HLE16 gives ordered In$_{0.4}$Al$_{0.6}$P$_{0.6}$Sb$_{0.4}$ (R3m, No. 160) (remark: doubtful: the gap is so narrow that the bands may be crossed or inverted) a computed smallest direct gap of 0.137 eV.
sX-LDA gives CaAl$_{2}$Te$_{4}$ (I422, No. 97) a computed smallest direct gap of 1.730 eV.
r2SCAN+rVV10 gives a freestanding sheet of ordered W$_{0.75}$Mo$_{0.25}$S$_{2}$ (Pm, No. 6) (1 layer) a computed smallest direct gap of 1.897 eV. When W0.75Mo0.25S2 (alloy, P63/mmc) is measured, the optical gap is 1.9 eV (1 layer, reflectance contrast at room temperature).
sX-LDA predicts that the (001) PdAsS surface (P2$_{1}$3, No. 198) (11.8 Å film) (remark: doubtful: the gap is so narrow that the bands may be crossed or inverted) has a computed smallest direct gap of 0.313 eV.
HSE06 predicts that the (100) ZnO surface (Pnma, No. 62) (19.8 Å film) has a computed smallest direct gap of 2.544 eV. In experiments on bulk ZnO (wurtzite, P63mc), the band gap is 3.37 eV.
HISS gives ZnSnPSb (Cc, No. 9) a computed smallest direct gap of 1.208 eV.
HSE06 gives ordered In$_{0.2}$Ga$_{0.8}$As (Cm, No. 8) a computed smallest direct gap of 0.977 eV. When In0.2Ga0.8As (alloy, F-43m) is measured, the band gap is 1.13 eV (film, 300 K, direct, epitaxial single crystal on (100) GaAs, n = 1e17 to 1e18 cm-3, electroreflectance).
vdW-DF-C09 gives MgZrRhIn (F$\bar{4}$3m, No. 216) a computed smallest direct gap of 1.083 eV.
HSE06+D3(BJ) gives ordered Sn$_{0.6}$Ge$_{0.4}$SSe (Cm, No. 8) a computed smallest direct gap of 1.103 eV.
BLYP predicts that the (010) surface of AuGaTe3 (P-1) (19.2 Å film) (remark: doubtful: the gap is so narrow that the bands may be crossed or inverted) has a computed smallest direct gap of 0.123 eV.
HISS predicts that the (11-20) surface of Mg2PbS3 (P-3m1) (7.6 Å film) has a computed smallest direct gap of 2.678 eV.
HISS+SOC gives a freestanding sheet of PbAt$_{2}$ (R$\bar{3}$m, No. 166) (3 layers) a computed smallest direct gap of 1.024 eV.
HSE06 gives RbHgBiBr$_{6}$ (P312, No. 149) a computed smallest direct gap of 3.631 eV.
HSE06+D3 predicts that a sheet of Sn3S5Se (P31m) (1 layer) has a computed smallest direct gap of 2.619 eV and a hole mass (harmonic mean over directions) of 0.453 m_e.
HSE06 gives the (11-20) surface of Pb3SnO6 (R-3) (5.9 Å film) a computed smallest direct gap of 2.589 eV.
AM05 predicts that PbSn$_{4}$S$_{5}$ (I4, No. 79) has a computed smallest direct gap of 0.481 eV.
HSE06 gives the (11-20) surface of InSbTe2 (R3m) (4.3 Å film) a computed smallest direct gap of 1.545 eV.
r2SCAN predicts that the (010) LuH$_{2}$O$_{2}$Cl surface (P2$_{1}$/m, No. 11) (6.9 Å film) has a computed smallest direct gap of 5.184 eV.
PBEsol gives the (010) YInSe$_{3}$ surface (P2$_{1}$/m, No. 11) (8.3 Å film) a computed smallest direct gap of 1.454 eV.
HSE06@PBE predicts that SnS$_{2}$ (Fd$\bar{3}$m, No. 227) has a computed smallest direct gap of 2.152 eV. As measured, SnS2 (P-3m1) has a smallest direct gap of 2.88 eV (optical measurement).
PBEsol predicts that the (100) KHI$_{2}$ surface (I4/mcm, No. 140) (3.9 Å film) has a computed smallest direct gap of 4.233 eV.
optB88-vdW gives the (11$\bar{2}$0) Sn$_{2}$Ge$_{3}$C surface (P3m1, No. 156) (3.9 Å film) a computed smallest direct gap of 0.555 eV.
HSE06 predicts that the (110) CsCl$_{2}$ surface (I4/mmm, No. 139) (10.0 Å film) has a computed smallest direct gap of 4.024 eV.
HISS gives SrCaNCl (R3m, No. 160) a computed smallest direct gap of 3.704 eV.
HISS predicts that the (110) Hg$_{2}$As$_{3}$Br surface (C2/c, No. 15) (12.1 Å film) has a computed smallest direct gap of 2.012 eV.
PBE0@PBE predicts that Cd2HgS3 (P3m1) has a computed smallest direct gap of 1.975 eV.
rVV10 predicts that a freestanding sheet of FeC$_{6}$Sn$_{2}$N$_{6}$ (P$\bar{3}$, No. 147) (1 layer) has a computed smallest direct gap of 3.428 eV.
HSE06 predicts that a freestanding sheet of 14H polytype of PbI$_{2}$ (3 layers) has a computed smallest direct gap of 3.097 eV. In experiments on PbI2 (R-3m), the band gap is 2.8 eV (film, 2 layers, scanning tunnelling spectroscopy).
HISS gives ordered In$_{0.5}$Ga$_{0.5}$Se$_{0.5}$Te$_{0.5}$ (P3m1, No. 156) a computed smallest direct gap of 0.941 eV.
HISS predicts that a sheet of NiNb2S6 (C2/m) (2 layers) (remark: doubtful) has a computed smallest direct gap of 0.870 eV.
HISS gives the (100) RuAsSe surface (P2$_{1}$/c, No. 14) (11.2 Å film) a computed smallest direct gap of 1.020 eV.
HISS predicts that the (11$\bar{2}$0) corundum-type In$_{2}$O$_{3}$ surface (5.5 Å film) has a computed smallest direct gap of 3.017 eV. Measurements on bulk In2O3 (Ia-3) find a band gap of 2.7 eV.